First-principles data

- Ca2SiO4 in P212121: hybrid DFT (HSE06) calculated least direct gap 6.17 eV
- SmMnGaAlGe in P4/nmm: DFT (r2SCAN) shear modulus 49 GPa, Young's modulus 123 GPa
- AlMn4Mg7H24 in #111: DFT (r2SCAN) volume 7 Å³ per atom
- Mg6CuLiO8 in #225: r2SCAN+U magnetic moment 0.0 μB per atom
- Cu2O(SO4) in Fddd: r2SCAN+U energy above competing phases 41 meV/atom
- RhPS in #29: hybrid DFT (HSE06) calculated band gap 2.2 eV
- Zr2As2Te in R-3m: r2SCAN+rVV10 volume 23 Å³ per atom
- IrBaO5 in #2: DFT (r2SCAN) magnetic moment 0.0 μB per atom
- WPdCa2O6 in #14, (10-1) surface: DFT (r2SCAN) ionization energy 4.7 eV
- MgZnGa2O5 in P2/m, no spin: r2SCAN+U volume 10 Å³ per atom
- L12 Co3Ta, double counting: fixed, bands: r2scan, kelvin: 600: r2SCAN+DMFT at 600 K with a fixed double counting, paramagnetic paramagnet's gap by DMFT 0.0 eV, mass enhancement by DMFT 1.40, electronic heat capacity coefficient γ by DMFT, per formula unit 8.7 mJ/(mol K²), lasting local moment by DMFT 0.20 μB, largest instantaneous local moment along one axis by DMFT 1.40 μB
- FeRuSi in Pnma: anisotropic Eliashberg theory in PBEsol superconducting temperature by anisotropic Eliashberg theory 0.0 K
- ScSiBi4 in P-1: r2SCAN+rVV10 formation energy -0.2 eV per atom
- Co4Mo4Si7 in #139, non-spin-polarized: DFT (r2SCAN) density 7.39 g/cm³, cohesive energy 5.37 eV/atom, states at Fermi level 0.494 per eV per atom
- W6Ge in C2/m, no spin: DFT (r2SCAN) formation energy 0.1 eV per atom
- Cs2AgAu in Fm-3m, (110) surface: DFT (r2SCAN) ionization energy 3.0 eV
- VMg3O4 in #166: r2SCAN+DMFT at 600 K, paramagnetic largest instantaneous local moment along one axis by DMFT 2.96 μB, paramagnet's largest lasting local moment along one axis by DMFT 2.89 μB, gap of the paramagnet by DMFT 3.1 eV
- Na15Sn4ReO18F2 in P-1: r2SCAN+rVV10 density 4.64 g/cm³, energy above competing phases 36 meV/atom, cohesive energy 4.33 eV/atom
- PdPS in #60, (100) surface: r2SCAN+rVV10 surface energy 0.2 J/m²
- BiGaO3 in P31, (01-11) surface: DFT (r2SCAN) surface energy 0.9 J/m²
- FeTi5Sb2 in #140: DFT (r2SCAN) volume 17 Å³ per atom; vs measured: volume 17.76 Å³/atom (diffraction)
- Bi2PdMn2 in #44: r2SCAN+rVV10 density 9.41 g/cm³, energy above competing phases 127 meV/atom, cohesive energy 3.40 eV/atom, states at Fermi level 0.39 per eV per atom
- AlCdSbSe in #29: hybrid DFT (HSE06) calculated least direct gap 1.67 eV
- Gd2Zn2O5 in R-3m: DFT (r2SCAN) formation energy -2.5 eV per atom